| Compound | Space group | System | Theory | Remark | Top optical phonon [cm⁻¹] | experiment |
|---|---|---|---|---|---|---|
| Fe2Ni5 | No. 166 | - | EAM (force field) | without LO-TO splitting | 404 | - |
| ordered In0.5Al0.5N | No. 8 | under biaxial strain of +0.8% in the (001) plane | GGA-PBEsol | without LO-TO splitting | 747 | - |
| Ge2HfSnO6 | No. 123 | - | GGA-PBEsol | without LO-TO splitting | 819 | - |
| SrRuN2 | P4/nmm | - | PET-MAD-S 1.6 (machine-learned potential) | without LO-TO splitting | 735 | - |
| SrIr2 | No. 227 | - | RPBE | without LO-TO splitting | 164 | - |
| Ga2SiTe | No. 156 | - | PBE+D3(BJ) | without LO-TO splitting | 383 | - |
| ordered Cd0.5Zn0.5Te | No. 156 | - | LDA | without LO-TO splitting | 183 | - |
| Mg4S2SeTe | No. 160 | - | PET-OMAD-S (machine-learned potential) | without LO-TO splitting | 365 | - |
| carobbiite (KF) | - | - | GGA-PBEsol | without LO-TO splitting | 183 | highest zone-centre phonon = 185.8 cm⁻¹ |
| InCu7O4 | C2/m | -2% biaxial strain in the (001) plane | GGA-PBEsol | without LO-TO splitting | 664 | - |
| InGaN2 | P3m1 | -1.5% uniaxial strain along [1-100] | GFN1-xTB (tight binding) | without LO-TO splitting | 468 | - |
| tetragonal BaTiO3 | - | (110) plane strained biaxially by +3%, remaining dimensions unchanged | rigid-ion Morse (force field) | doubtful; without LO-TO splitting | 616 | unstrained BaTiO3 (tetragonal perovskite, P4mm): highest zone-centre phonon = 520 cm⁻¹ (powder, 300 K, Raman spectroscopy) |
| antifluorite Na2O | - | -2.4% [111] uniaxial strain | GGA-PBE | without LO-TO splitting | 299 | - |
| ordered W0.5Mo0.5Se2 | No. 187 | - | PBE+D3(BJ) | without LO-TO splitting | 349 | - |
| A-type Y2O3 | No. 164 | under an applied pressure of 10 GPa | GGA-PBE | without LO-TO splitting | 525 | Y2O3 (Ia-3) at ambient pressure: highest zone-centre phonon = 592 cm⁻¹ (powder, Raman) |
| rock salt LiCl | No. 225 | under biaxial strain of -1% in the (001) plane | r²SCAN | doubtful; without LO-TO splitting | 293 | LiCl (Fm-3m): highest zone-centre phonon = 201 cm⁻¹ (film, far-infrared transmission) |
| rock salt ScS | No. 225 | under biaxial strain of +1.5% in the (110) plane | r²SCAN | without LO-TO splitting | 313 | - |
| InGaP2 | P3m1 | +4.5% shear strain between [11-20] and [1-100] | GFN1-xTB (tight binding) | without LO-TO splitting | 342 | unstrained InGaP2 (alloy, F-43m): highest zone-centre phonon = 372 cm⁻¹ (infrared transmission) |
| Hg2ZnTe3 | Imm2 | +1.5% biaxial strain in the (010) plane | r²SCAN | without LO-TO splitting | 167 | - |
| Bi2S3 | - | nanosheet, in-plane strain: +2%, biaxial | GGA-PBEsol | without LO-TO splitting | 287 | - |
| MoSe2 | - | sheet | GFN1-xTB (tight binding) | without LO-TO splitting | 302 | - |
| CdZnSeTe | No. 160 | under biaxial strain of +2.4% in the (10-10) plane | GGA-PBE | without LO-TO splitting | 162 | - |
| TlGaS2 | No. 187 | - | PBE+D3(BJ) | without LO-TO splitting | 321 | - |
| Cu2InGaO4 | No. 12 | under an applied pressure of 5 GPa | MACE-MPA-0 (machine-learned potential) | without LO-TO splitting | 642 | - |